Computed values

- Mg2CuInS4 in I-42m, (100) surface, 8.4 Å film: HSEsol theoretical minimum vertical band gap 2.407 eV
- ZrPt$_4$S$_5$Se$_5$ in Cm: HSE06+D3(BJ) theoretical minimum vertical band gap 1.370 eV, direction-averaged hole mass m$_h$ (harmonic mean) 2.224 m_0
- WO$_2$Cl$_2$ in Cc, 2D sheet, 3L: HSE06 theoretical minimum vertical band gap 3.255 eV [observed: bulk WO2Cl2 (Cc): band gap 2.8 eV (UV-vis diffuse reflectance)]
- LaPtSbO$_6$ in P312: HSE06 theoretical minimum vertical band gap 4.356 eV
- YSeF in P6$_3$/mmc, (10-10) face, slab thickness = 3.5 Å: r²SCAN+D3(BJ) theoretical minimum vertical band gap 2.513 eV
- K2HOCl in P21/m: HISS theoretical minimum vertical band gap 6.281 eV
- HfTeSe$_4$ in P2/m, 2D sheet, 3L: HSE06+D3(BJ) theoretical minimum vertical band gap 1.353 eV
- MgZn$_2$Se$_2$Te in Cm, (010) face, slab thickness = 6.2 Å: HSE06 theoretical minimum vertical band gap 3.074 eV
- BeZnGe2As4 in I-4, (100) surface, 11.0 Å film: PBEsol theoretical minimum vertical band gap 0.830 eV
- Cd$_6$SSe$_5$ in Cmmm, (010) face, slab thickness = 16.8 Å: r²SCAN (remark: doubtful: the gap is so narrow that the bands may be crossed or inverted) theoretical minimum vertical band gap 0.932 eV
- CdHg$_2$Zn$_2$Se$_5$ in I-4m2, (100) face, slab thickness = 8.3 Å: HSE06 theoretical minimum vertical band gap 1.739 eV
- CuC3NH4I in P-1, sheet, 1 layer: HISS theoretical minimum vertical band gap 2.693 eV
- BiSO in I4/mmm, (100) face, slab thickness = 7.8 Å: SOGGA theoretical minimum vertical band gap 0.897 eV
- rhombohedral Al$_3$GaInSb$_5$ in R3m, (11$\bar{2}$0) face, 6.6 Å thick: r²SCAN theoretical minimum vertical band gap 0.535 eV
- NaAgN$_2$O$_4$ in Fdd2: HSE06 (remark: doubtful: it relaxed to a cell whose proportions differ from the given one's by over 8%) theoretical minimum vertical band gap 4.236 eV
- Cd5S2Se3 in Imm2: PBEsol theoretical minimum vertical band gap 0.548 eV
- Li$_2$TeCl$_6$ in P-31m: HSE06+D3 theoretical minimum vertical band gap 3.576 eV, direction-averaged hole mass m$_h$ (harmonic mean) 2.099 m_0
- AcBr$_2$I in Cmcm, (010) face, slab thickness = 12.2 Å: PBEsol theoretical minimum vertical band gap 2.847 eV
- Sb$_2$S$_3$ in P2$_1$/c, 2D sheet, 4L: r²SCAN+D3(BJ) theoretical minimum vertical band gap 1.962 eV [observed: bulk Sb2S3 (Pnma): smallest direct gap 1.72 eV (single crystal, direct, optical absorption)]
- Ca$_2$NH in Fd-3m, (110) face, slab thickness = 8.8 Å: r²SCAN+D3(BJ) theoretical minimum vertical band gap 1.080 eV
- Cs$_5$AuBr$_4$ in I4/mmm, (001) face, slab thickness = 18.0 Å: HSE06 theoretical minimum vertical band gap 3.298 eV
- BaMgBiH in P4/nmm, (100) face, slab thickness = 9.4 Å: HSEsol theoretical minimum vertical band gap 1.645 eV
- Lu$_2$O$_3$ in R-3c, (0001) face, slab thickness = 7.4 Å: HISS theoretical minimum vertical band gap 4.341 eV [observed: bulk Lu2O3 (Ia-3): band gap 5.5 eV (optical edge)]
- Ga2Ge2O7 in P21/c, (010) surface, 9.7 Å film: PBEsol theoretical minimum vertical band gap 1.990 eV
- PbSnSSe in Pm: r²SCAN+rVV10 theoretical minimum vertical band gap 1.258 eV
- MgCu$_2$Se$_2$ in R-3m: vdW-DF-cx theoretical minimum vertical band gap 0.172 eV
- Ga5PAs3Sb in Imm2, (010) surface, 4.0 Å film: HSE06 theoretical minimum vertical band gap 1.700 eV
- CsSrBi in P4/nmm, (100) surface, 11.4 Å film: HSE06 theoretical minimum vertical band gap 1.208 eV
- PbSbO$_2$I, thin film exposing the (110) face, thickness t ≈ 11 Å (ordered-cell indices), Cl substitution at the outermost I sites: HSE06 theoretical minimum vertical band gap 3.389 eV
- Mg$_2$ZrO$_4$ in C2/m, (010) face, slab thickness = 8.3 Å: PBEsol theoretical minimum vertical band gap 1.832 eV
- SrPtH4 in Immm, (001) surface, 14.0 Å film: HSEsol theoretical minimum vertical band gap 2.803 eV
- Zn$_3$Sb$_2$ in P-1, (100) face, slab thickness = 12.7 Å: PBEsol theoretical minimum vertical band gap 0.452 eV